ReSbOF9 (P21/c): calculated and measured properties

Volume: calculated: r²SCAN+rVV10 13.25 Å³/atom | expt.: 14.71 Å³/atom (diffraction)